Computed values

At the r²SCAN level, MgB$_2$SiO$_6$ (R-3) shows a calculated minimum direct band gap of 6.933 eV.

According to r²SCAN, Al$_2$Ag$_2$Se$_3$Te (C2) (under biaxial strain of -3% in the (001) plane) has a calculated E$_{gap}$ of 1.8 eV.

At the optPBE-vdW level, Sn$_4$Re (I4/mmm) shows an atomic volume of 26 Å³/atom.

According to BEEF-vdW, Pb$_5$SnC$_4$Ge$_2$ (P1) has an atomic volume of 23 Å³/atom.

At the r²SCAN level, VMn3Ga2C2 (P3m1) shows an atomic volume of 12 Å³/atom.

According to PBEsol, ordered NdP$_{0.5}$Sb$_{0.5}$ (P4/mmm) (constrained to the La$_2$PSb lattice) has a Fermi-surface average of v$_F$ of 0.383 10⁵ m/s, a spin polarization P close to the Fermi level of 95.07 % and a max. atomic spin moment m$_s$ of 3.137 μ_B.

According to r²SCAN, Al4PN3 (P-43m) has a maximum zone-centre vibrational frequency of the computational cell of 584.2 cm^-1 and a ΔE$_{mix}$ vs. F-43m AlP and F-43m AlN of 297.6 meV/atom.

At the r²SCAN level, NiTaHf$_2$ (P4/mmm) (remark: doubtful) shows an in-plane ρ$_0$ × λ (⊥ c) of 11.93 10⁻¹⁶ Ω m².

At the AM05+SOC level, Co2B (I4/mcm) (+0.8% biaxial strain in the (001) plane) shows a density of states N(E) averaged over approximately E$_F$ ± 0.2 eV of 1.130 states/eV per atom, a max. atomic spin moment m$_s$ of 0.989 μ_B and a largest single-atom μ$_{orb}$ (magnitude) of 0.037 μ_B. Experimentally, unstrained Co2B (I4/mcm) has an ordered moment of 0.81 μB (single crystal, for Co, magnetometry).

According to PBEsol, BaLa2SnO6 (R3) (-3% uniaxial strain along [0001]) has a calculated minimum direct band gap of 3.522 eV.

According to HSE06, Li$_4$S$_3$OH$_4$ (Pm) has an atomic volume of 13 Å³/atom.

At the r²SCAN level, Ca2AuCu3 (Cm) (on the lattice of Ca2AuZn3) shows an avg. NN distance r$_{NN}$ of 2.746 Å and a mean first-shell distance at the Cu site of 2.826 Å.

At the r2SCAN+SOC level, InTiHf (P4/nmm) (constrained to the HfZrIn lattice) shows a density of states N(E) averaged over approximately E$_F$ ± 0.2 eV of 0.967 states/eV per atom.

According to r2SCANh, InS (Pnnm) (under biaxial strain of -1.2% in the (100) plane) (remark: doubtful: the result may owe much to the strain of another method's geometry) has a calculated E$_{gap}$ of 2.5 eV. Experiment gives unstrained InS (β, orthorhombic, Pnnm) a band gap of 2.07 eV (indirect).

According to HSE03, Zn$_2$CdS$_3$ (I-4m2) has a calculated minimum direct band gap of 2.634 eV.

According to PBEsol, TaGe (P-6m2) has a lowest zone-centre optic mode frequency (negative when imaginary) of 146.5 cm^-1.

According to r²SCAN, ZrAg$_2$CdS$_4$ (I-4) has an electron effective mass m* of 0.66 m_e.

According to PBEsol, Zr$_4$B$_2$SnGe (P-6m2) has an atomic volume of 18 Å³/atom.

At the PBEsol level, InLiCs$_2$Cl$_6$ (P-3m1) shows an E$_{form}$ of -1.7 eV/atom.

At the HSE06@PBE level, Cd$_2$BeSTe$_2$ (I-4m2) shows a calculated minimum direct band gap of 1.733 eV.

At the PBEsol level, SnCdSSe (P-6m2) (constrained to the CdPbSSe lattice) shows a lowest zone-centre optic mode frequency (negative when imaginary) of 28.86 cm^-1.

At the PBEsol level, NiB (Cmcm) (under +4.5% shear between [100] and [010]) (remark: without LO-TO splitting) shows a maximum zone-center phonon frequency (no LO-TO splitting) of 788 cm^-1.

According to PBEsol0, B$_3$NP$_2$ (Imm2) (+3% axial strain along [010] at fixed cross-section) has a calculated E$_{gap}$ of 2.0 eV.

According to PET-OMAD-S (machine-learned potential), GaAgY (P6$_3$/mmc) has a VRH shear modulus G of 37.54 GPa, an E$_{VRH}$ of 96.70 GPa, a Poisson's ratio (Hill) of 0.288, a speed of sound (longitudinal, polycrystalline) of 4.179 km s⁻¹, a polycrystalline transverse sound velocity of 2.280 km s⁻¹ and a Θ$_D$ (elastic) of 276.9 K.

According to r²SCAN, Sc$_2$Cu$_2$STe$_3$ (C2) (under biaxial strain of +0.5% in the (100) plane) has an a-axis length of 13.72 Å, a b of 4.449 Å, a unit-cell edge length c of 6.467 Å, a ρ of 5.575 g/cm^3, an avg. NN distance r$_{NN}$ of 2.463 Å and a shortest S–neighbor distance in the first coordination shell of 2.262 Å.

At the HSE06 level, Sn$_2$Sc$_6$N (Fm-3m) shows a calculated E$_{gap}$ of 0.0 eV.

According to PBEsol, Al$_3$Cu$_2$NiY$_3$ (P-62m) has a density of states N(E) averaged over approximately E$_F$ ± 0.2 eV of 0.780 states/eV per atom.

At the HSE06 level, ZnSc$_2$Zr$_3$ (P4/mmm) shows a density of states N(E) averaged over approximately E$_F$ ± 0.2 eV of 0.946 states/eV per atom.

According to OFR2, Mg$_2$SrN$_2$ (P-3m1) (-0.75% uniaxial strain parallel to [1-100]) has an E$_{strained}$ − E$_{unstrained}$ of 0.451 meV/atom and a σ (uniaxial, tension positive) of -1.335 GPa.

According to r²SCAN, ZnGeO$_3$ (Amm2) (+2.4% axial strain along [010] at fixed cross-section) has a static dielectric constant of 7.

At the PET-OMAD-S (machine-learned potential) level, In$_4$Pt$_4$CdMg$_3$ (P-43m) shows an E$_{form}$ of -0.5 eV/atom.

At the PET-MAD-S 1.6 (machine-learned potential) level, Pt$_3$Pd$_3$La$_4$Ca$_2$ (I4/mmm) shows an E$_{form}$ of -0.9 eV/atom.